With MACE-MPA-0 (machine-learned potential), we obtain for ZnMg3O4 (space group Cmmm) (+1% strain applied along the [100] axis) a volume per atom of 9.8 A^3/atom. With DFT-PBE, we obtain for Ti2HfN3 (space group I4/mmm) a volume per atom of 10.5 A^3/atom. Calculations on beta-WP2 (-1% strain applied along the [010] axis) with DFT-PBE yield a volume per atom of 14.8 A^3/atom. In experiments on unstrained WP2 (Cmc21), the volume is 14.64 Å³/atom (diffraction). Calculations on NbTa2Si6 (space group C222) ((001) in-plane biaxial strain of -1%) with DFT (r2SCAN) yield a volume per atom of 14.2 A^3/atom. With MACE-MPA-0+D3(BJ) (machine-learned potential), we obtain for AlGaO3 (space group Pmn21) a volume per atom of 14.1 A^3/atom. Calculations on ZnTe (space group F-43m) with PBEsol+U yield a volume per atom of 27.4 A^3/atom. In experiments on it, the volume is 28.08 Å³/atom (diffraction). Calculations on AgCoW4 (space group R-3m) with PET-OMat-S (machine-learned potential) yield a volume per atom of 16.4 A^3/atom. With PET-OMat-S (machine-learned potential), we obtain for Fe2PI (space group R-3m) a volume per atom of 16.3 A^3/atom. Calculations on NiAs-type TiAs (space group P63/mmc) with DFT-PBEsol yield a volume per atom of 17.1 A^3/atom. Calculations on Ni3FeLi2O8 (space group R-3m) ((0001) in-plane biaxial strain of +1.5%) with DFT (LDA) yield a volume per atom of 9.0 A^3/atom. With DFT-PBE, we obtain for InGaPAs (space group Pmn21) a volume per atom of 25.0 A^3/atom. With DFT-PBEsol, we obtain for AlMg5 (space group P2/m) a volume per atom of 21.3 A^3/atom. Calculations on CoW7 (space group Cmmm) with MACE-MPA-0 (machine-learned potential) yield a volume per atom of 15.5 A^3/atom. Calculations on Ni3Fe2 (space group I4/mmm) with DFT-PBE yield a volume per atom of 11.5 A^3/atom. With MACE-MPA-0 (machine-learned potential), we obtain for GaAgCd4O6 (space group P2/m) a volume per atom of 13.1 A^3/atom. Calculations on Al2Co2Ti3 (space group C2/m) ((001) in-plane biaxial strain of -1.5%) with DFT-PBEsol yield a volume per atom of 13.6 A^3/atom. With PBE+D3(BJ), we obtain for In4TeSe2S (space group P3m1) (P3m1 order with 12% unlike pairs) a volume per atom of 30.1 A^3/atom. Calculations on GaScN2 (space group P3m1) with DFT-PBE yield a volume per atom of 13.2 A^3/atom. With DFT-PBEsol, we obtain for Al6PAs5 (space group P3m1) a volume per atom of 22.5 A^3/atom. With MACE-MPA-0 (machine-learned potential), we obtain for FeAgLiTe2 (space group C2/m) (at p = 1.5 GPa) (remark: not the ground state) a volume per atom of 25.3 A^3/atom. Calculations on SnGe2Si3N8 (space group Pm) with MACE-MPA-0 (machine-learned potential) yield a volume per atom of 12.2 A^3/atom. Calculations on BiLi3 (space group P63/mmc) with DFT-PBEsol yield a volume per atom of 20.5 A^3/atom. Calculations on NaLiSe2 (space group P-3m1) with DFT (r2SCAN) yield a volume per atom of 22.6 A^3/atom. With PET-MAD-S 1.6 (machine-learned potential), we obtain for Mo4HfZrN6 (space group P-3m1) (-1% strain applied along the [0001] axis) a volume per atom of 10.7 A^3/atom.